compound & symmetry & system & experimental value & method & average volume per atom [Å³ per atom] \\
\hline
B$_8$N$_2$AsP$_3$Sb$_2$ & C2 & - & - & r²SCAN & 11.4 \\
Lu5Cu4Al & P4/mmm & - & - & r²SCAN & 19.6 \\
MoTi$_2$C & Cmcm & - & - & PET-OMat-S (machine-learned potential) & 13.2 \\
CuAg$_3$Zn$_2$Si$_2$S$_8$ & P1 & +1% uniaxial strain along [010] & - & r²SCAN & 20.1 \\
ZnO & R3m & -1% biaxial strain in the (10-10) plane & unstrained ZnO (P63mc): volume = 11.80 Å³/atom (diffraction) & Tersoff (force field) & 11.7 \\
SnSe$_2$ & R-3m & - & SnSe2 (P-3m1): volume = 25.64 Å³/atom (diffraction) & r2SCAN+rVV10 & 26.8 \\
YIrAl6 & P4/mmm & - & - & vdW-DF2 & 20.1 \\
chalcopyrite AgInSe2 & I-42d & +0.8% uniaxial strain along [001] & unstrained AgInSe2 (I-42d): volume = 27.27 Å³/atom (diffraction) & r²SCAN & 28.1 \\
CaAu$_2$ & P6/mmm & - & CaAu2 (Imma): volume = 21.88 Å³/atom (diffraction) & OFR2 & 21.9 \\
PbAg$_2$GeO$_4$ & I222 & at 16 GPa & - & PBEsol & 12.8 \\
B2 RuGa & Pm-3m & -0.75% biaxial strain in the (001) plane & unstrained RuGa (Pm-3m): volume = 13.64 Å³/atom (diffraction) & PET-OMAD-S (machine-learned potential) & 13.3 \\
Li$_2$ZnSiS$_2$Te$_2$ & C2 & - & - & PBEsol & 22.9 \\
HfIr$_5$Sn$_4$ & P4/mmm & - & - & PBEsol & 17.0 \\
fluorite-type AuAl$_2$ & - & +2% uniaxial strain along [110] & unstrained AuAl2 (Fm-3m): volume = 18.00 Å³/atom (diffraction) & MACE-MPA-0 (machine-learned potential) & 18.7 \\
ordered TaVSi$_2$As$_{1.5}$P$_{0.5}$ & I4mm & - & - & PET-OMat-S (machine-learned potential) & 15.1 \\
Y$_3$RuTl$_3$Ge$_2$ & P-62m & - & - & PET-MAD-S 1.6 (machine-learned potential) & 22.9 \\
Na$_3$Cu$_3$Sb$_2$Se$_2$S$_6$ & P1 & - & - & PBEsol & 23.5 \\
Tl$_2$CaMn$_2$Te$_4$ & C2/m & - & - & r²SCAN & 33.0 \\
SnZnSe$_2$ & P3m1 & at 4 GPa & - & rev-vdW-DF2 & 25.0 \\
ordered SbGaS$_{0.5}$Se$_{2.5}$ & Cm & - & - & r2SCAN+D3(BJ) & 24.3 \\
Hf$_5$ZrMnZn$_5$ & Imm2 & - & - & PBEsol & 17.0 \\
Ga6Al2Se5S3 & P3m1 & at 3 GPa & - & rev-vdW-DF2 & 22.0 \\
Ca$_2$Sc$_2$O$_5$ & Pbam & at 6 GPa & - & SevenNet-0 (machine-learned potential) & 12.6 \\
VW$_3$O$_8$ & Immm & -2.4% uniaxial strain along [001] & - & r²SCAN & 10.9 \\
Ti$_4$WCu$_3$ & P4/mmm & - & - & r²SCAN & 14.9 \\
KNaBa2Br6 & R3 & - & - & PBEsol & 38.3 \\
GaAl$_4$N$_2$As$_3$ & I-4m2 & - & - & PBEsol+D3(BJ) & 17.0 \\
MgGa$_2$SnN$_4$ & Pmm2 & - & - & PBEsol & 12.6 \\
TaNb$_2$N$_3$ & Immm & at 1.5 GPa & - & SevenNet-l3i5 (machine-learned potential) & 10.9 \\
CuGa2PSe2 & I-4m2 & - & - & PBEsol & 21.0 \\
Ni$_2$Fe$_3$Co$_2$ & Imm2 & - & - & MACE-MPA-0 (machine-learned potential) & 11.4 \\
NiAs-type MgTe & - & -0.5% uniaxial strain along [1-100] & unstrained MgTe (P63mc): volume = 33.00 Å³/atom (diffraction) & MACE-MPA-0+D3(BJ) (machine-learned potential) & 25.3 \\